B3N2P (C222, No. 21), at 6 gigapascals | LAK | calculated band gap: 2.02 eV
ZrTeS4 (P2/m) | DFT-LDA | calculated band gap: 0.93 eV
ScPO4 (P2/c, No. 13) | r2SCAN meta-GGA | calculated band gap: 3.95 eV; vs experiment: ScPO4 (I41/amd): optical gap = 7.5 eV (powder, exciton peak in VUV luminescence excitation spectrum)
Sr2AlNbO6 (Fm-3m), +0.8% uniaxial strain along [110] | DD-PBE0 | calculated band gap: 5.11 eV
BaBi2S4 (R-3m, No. 166) | rVV10 | calculated band gap: 0.77 eV
PbSi4C (Imm2, No. 44), [010] axis strained uniaxially by -2.4% | r2SCAN meta-GGA | calculated band gap: 0.00 eV
InSb3P2As2 (Cm) | HSE06 hybrid DFT | calculated band gap: 0.00 eV
LuNi2Ge2 (Fmmm, No. 69) | r2SCAN meta-GGA | calculated band gap: 0.00 eV
Lu2Se3 (P-3m1, No. 164) | r2SCAN+SOC | calculated band gap: 2.07 eV
orthorhombic Cd2SnO4, [001] axis strained uniaxially by +1.5% | GW (G₀W₀@HSE06) | calculated band gap: 2.12 eV
Ta4Zr2C3 (P31m, No. 157), at the lattice parameters of Ta4Nb2C3 | HSE06 hybrid DFT | calculated band gap: 0.00 eV
In4AlNSb4 (R3m) | HSEsol | calculated band gap: 0.00 eV
LaY4Ta2O12 (Cm, No. 8) | HSE06 hybrid DFT (remark: doubtful: a missing or small moment may come from starting with too little spin, or none) | calculated band gap: 0.00 eV
CuIn4AlS8 (P-42m, No. 111) | r2SCAN+D3(BJ)-ATM | calculated band gap: 0.93 eV
Cd2HgZn2Se5 (R3m) | r2SCAN meta-GGA | calculated band gap: 0.57 eV
BeZnS2 (P-4m2, No. 115) | GW (G₀W₀@PBE) | calculated band gap: 4.27 eV
Ti5Mo (Cmmm, No. 65), at the lattice parameters of V5Mo | HSE06 hybrid DFT | calculated band gap: 0.00 eV
ordered In0.75Al0.25N (Pm, No. 6) | r2SCAN meta-GGA | calculated band gap: 0.73 eV
SrZn2AlSi (I4mm, No. 107) | LAK | calculated band gap: 0.00 eV
SrAuCuSi2 (I-4m2, No. 119) | DFT-LDA | calculated band gap: 0.00 eV
MoW7 (P4/mmm) | HSE06 hybrid DFT | calculated band gap: 0.00 eV
ScGe2InSeS4 (Cm, No. 8) | GW (G₀W₀@r2SCAN) | calculated band gap: 0.61 eV
W2Re2S7Se (P3m1, No. 156) | HSE06+D3(BJ) | calculated band gap: 0.00 eV
Hf2TiAlC4 (Pmmm, No. 47) | DFT-LDA | calculated band gap: 0.00 eV
BaSrCuSb2 (Cmc2_1, No. 36) | HSE06 hybrid DFT | calculated band gap: 0.00 eV
AuAg2Sn (P3m1, No. 156) | HSEsol+SOC | calculated band gap: 0.00 eV
CsK2Bi (Immm, No. 71) | DFT-LDA | calculated band gap: 0.63 eV
MoSi2-type Au2Al, (001) plane strained biaxially by +1% | rSCAN | calculated band gap: 0.00 eV; vs experiment: unstrained Au2Al (phase not stated): band gap = 0 eV (metallic, no gap)
Cs2KTl3I6 (Cm, No. 8) | HSE06 hybrid DFT | calculated band gap: 3.67 eV
Na2WO4 (I-42m, No. 121) | HSE06 hybrid DFT | calculated band gap: 6.31 eV
MgIn2SeS3 (P1, No. 1) | HSE06 hybrid DFT | calculated band gap: 2.73 eV
CS2 (Pa-3, No. 205) | rVV10 | calculated band gap: 2.92 eV